When SnC (space group P63mc) (+3% biaxial strain in the (0001) plane, other dimensions held) is calculated with GGA-PBEsol, the calculated bandgap energy is 0.51 eV.
When gallium(III) antimonide (GaSb) (-0.8% strain applied along the [001] axis) is calculated with LDA (remark: doubtful: the gap is so narrow that the bands may be crossed or inverted), the calculated bandgap energy is 0.08 eV. In the lab, unstrained GaSb (cubic, F-43m) shows a band gap of 0.7 eV (300 K).
When trizinc diphosphide (Zn₃P₂) (space group Pn3̄m, no. 224) (pressurized to 12 GPa) is calculated with r²SCAN, the calculated bandgap energy is 0.00 eV. Experimentally, Zn3P2 (P42/nmc) at ambient pressure has a band gap of 1.5 eV (300 K, direct).
When GeSi2O6 (space group C2) (-2.4% uniaxial strain along [001]) is calculated with GLLB-SC, the calculated bandgap energy is 7.85 eV.
We ran GW (G0W0 from PBE) on ordered In₀.₅Ga₀.₅N (space group P3m1, no. 156) and found that its calculated bandgap energy is 0.69 eV. Measurements on In0.5Ga0.5N (alloy, wurtzite, P63mc) find a band gap of 1.75 eV (film, 295 K, optical absorption).
We ran GGA-PBE on LaNiO3 (space group Pm-3m) (at 2 GPa) and found that its calculated bandgap energy is 0.00 eV. Experimentally, LaNiO3 (R-3c) at ambient pressure has a band gap of 0 eV (a metal, no gap).
We ran HSE03 on ordered Ge₀.₅Sn₂.₅N₄ (space group Pm, no. 6) and found that its calculated bandgap energy is 1.09 eV.
We ran GGA-PBEsol on zinc tin trioxide (ZnSnO₃) (space group R32, no. 155) (pressurized to 15 GPa) and found that its calculated bandgap energy is 1.40 eV. When ZnSnO3 (R-3) at ambient pressure is measured, the optical gap is 3.7 eV (at an unstated temperature, by optical absorption).
We ran WC on GeSi₅ (space group Pmma, no. 51) (-0.8% strain applied along the [010] axis) (remark: doubtful: the k-points may have missed a band edge, or a crossing of bands) and found that its calculated bandgap energy is 0.43 eV.
We ran HSE06@PBE on Sr2OI2 (space group Ibam) (+1% biaxial strain in the (100) plane, other dimensions held) (remark: doubtful: the step to a band edge, which was taken from another method's bands, may not hold here) and found that its calculated bandgap energy is 4.29 eV.
We ran GGA-PBEsol on Tl₃NbSe₄ (space group I4̄3m, no. 217) and found that its calculated bandgap energy is 1.85 eV.
We ran WC on LaRu₂P₂ (space group I4/mmm, no. 139) (under biaxial strain of -2.4% in the (110) plane) and found that its calculated bandgap energy is 0.00 eV. In the lab, unstrained LaRu2P2 (I4/mmm) shows a band gap of 0 eV (a metal, no gap).
We ran GGA-PBEsol on In₂AlSb₃ (space group I4̄m2, no. 119) (under biaxial strain of +0.5% in the (001) plane) and found that its calculated bandgap energy is 0.17 eV.
We ran HSEsol on TiSiN₂O (space group Cc, no. 9) and found that its calculated bandgap energy is 3.77 eV.
When magnesium diselenite (MgSe₂O₅) (space group C2/c, no. 15) (+1.2% strain applied along the [001] axis) is calculated with GGA-PBEsol, the calculated bandgap energy is 3.27 eV.
We ran PBE+U on ScCu₂GaO₄ (space group P3̄m1, no. 164) (with the lattice vectors of ScCu₂InO₄) and found that its calculated bandgap energy is 0.74 eV.
When ScInAl₂O₆ (space group R3, no. 146) is calculated with SCAN, the calculated bandgap energy is 4.08 eV.
We ran HSE on TiNbAs₂Cl₂ (space group P2/m, no. 10) and found that its calculated bandgap energy is 0.00 eV.
We ran GGA-PBE on Mn2OSe (space group I-4m2) (remark: not the ground state) and found that its calculated bandgap energy is 0.00 eV.
We ran WC on TiCrRu2N4 (space group P3m1) (at 2.5 GPa) and found that its calculated bandgap energy is 0.00 eV.
We ran HSE on ordered Ge₀.₂₅Si₀.₇₅ (space group Pmc2₁, no. 26) (+2.25% [001]/[100] shear strain) and found that its calculated bandgap energy is 0.81 eV.
When rutile (titanium(IV) oxide) (+1.5% [100]/[001] shear strain) is calculated with GGA-PBEsol, the calculated bandgap energy is 1.86 eV. In experiments on unstrained TiO2 (rutile, P42/mnm), the band gap is 3.0 eV.
We ran r²SCAN on AgCu₂Ga (space group P4/mmm, no. 123) (under biaxial strain of +2% in the (001) plane) and found that its calculated bandgap energy is 0.00 eV.
When InGaAlN₃ (space group Cc, no. 9) is calculated with vdW-DF2, the calculated bandgap energy is 1.33 eV.
When PbHgSeTe (space group R3m, no. 160) is calculated with HSE03, the calculated bandgap energy is 0.00 eV.
We ran revPBE on θ-Al₂Cu and found that its calculated bandgap energy is 0.00 eV. When it is measured, the band gap is 0 eV (Al2Cu type, a metal, no gap).
When FeCoPtNi (space group Pmmm, no. 47) (+1.5% strain applied along the [010] axis) is calculated with RPBE, the calculated bandgap energy is 0.00 eV.
When ordered W₀.₅Mo₀.₅O₃ (space group P4mm, no. 99) (pressurized to 9 GPa) is calculated with HSE06@PBE, the calculated bandgap energy is 1.84 eV.
We ran HSE06@PBE on cubic CdO2 (space group Pa-3) and found that its calculated bandgap energy is 3.05 eV.
When ScTaO2 (space group Pnnm) (+1% biaxial strain in the (100) plane) is calculated with GGA-PBE, the calculated bandgap energy is 0.00 eV.
We ran r2SCAN0 on zircon-type BNbO₄ (+4.5% [110]/[001] shear strain) and found that its calculated bandgap energy is 5.14 eV.
When Cs₂PbZnBr₆ (space group Pmm2, no. 25) (pressurized to 1 GPa) is calculated with HSE06@PBE, the calculated bandgap energy is 2.29 eV.